DFT results

formula & space group & system & method & remark & result & experimental value \\
\hline
RuNi3Co3Al & R3m & - & PBEsol & - & DOS within ~0.2 eV of E$_{F}$ 1.468 states/eV per atom; spin polarization near the Fermi level -37.43 %; max. atomic spin moment m$_{s}$ 1.508 μB & - \\
AlSb & F-43m & - & r2SCAN & - & m$_{e}$* 0.31 m0 & electron mass 0.39 m_e (300 K) \\
monoclinic C$_{4}$H$_{3}$OsO$_{4}$P & Cc, no. 9 & - & r2SCAN+rVV10 & - & ΔE$_{f}$ -0.52 eV atom⁻¹ & - \\
trigonal MoSbF$_{6}$ & P3, no. 143 & - & r2SCAN & not the ground state & magnetization M 0.38 μ_B/atom & - \\
rhombohedral ordered Mg$_{0.5}$Zn$_{0.5}$In$_{2}$Se$_{4}$ & R3m, no. 160 & - & PBEsol & - & ΔE$_{f}$ -0.59 eV atom⁻¹ & - \\
tetragonal Cu$_{2}$Y$_{2}$Li & P4/mbm, no. 127 & at 2 GPa & HSE06 & - & V/N 21.1 Å³/atom & - \\
rhombohedral Ti$_{2}$GaCuO$_{6}$ & R3, no. 146 & -3.6% biaxial strain in the (10-10) plane & PBEsol & doubtful & m$_{e}$* 2.54 m0 & - \\
monoclinic ordered NiSi$_{0.25}$Ge$_{0.75}$ & Pm, no. 6 & - & r2SCAN & - & shortest Si–neighbor distance in the first coordination shell 2.259 angstrom; first-shell Si bond distance (max.) 2.425 angstrom & - \\
cubic AlPd$_{3}$ & Pm$\bar{3}$m, no. 221 & - & MACE-MPA-0 (machine-learned potential) & - & Hill shear modulus 55.72 GPa; polycrystalline Young's modulus (Hill) 148.5 GPa; elastic stiffness c11 189.3 GPa; elastic stiffness c12 127.5 GPa; elastic stiffness c44 82.60 GPa; ν$_{VRH}$ 0.333 & - \\
MgV2P2O10 & C2/m & - & PBEsol & - & V/N 11.7 Å³/atom & - \\
tetragonal NiCaO$_{2}$ & P4/mmm, no. 123 & - & SCAN & doubtful: it includes the strain energy of another functional's geometry & ΔE$_{f}$ -2.17 eV atom⁻¹ & - \\
monoclinic C$_{6}$H$_{10}$F$_{6}$N$_{2}$Si & P2/c, no. 13 & at 4 GPa & rVV10 & - & V/N 8.2 Å³/atom & C6H10F6N2Si (P2/c) at ambient pressure: volume 9.40 Å³/atom (100 K, diffraction) \\
Sc2S & P63mc & - & WC & - & computed band-gap energy 0.00 eV & - \\
orthorhombic NiZrGe & Pnma, no. 62 & +2% uniaxial strain along [010] & OFR2 & - & DOS within ~0.4 eV of E$_{F}$ 0.514 states/eV per atom & - \\
rock-salt BeO & - & - & HSE06 & - & computed minimum direct band gap 10.79 eV; hole conductivity effective mass (directional harmonic mean) 0.907 m0 & BeO (wurtzite, P63mc): band gap 10.6 eV \\
tetragonal BiO$_{2}$ & I4$_{1}$/amd, no. 141 & - & HSE12 & - & DOS within ~0.2 eV of E$_{F}$ 0.144 states/eV per atom & - \\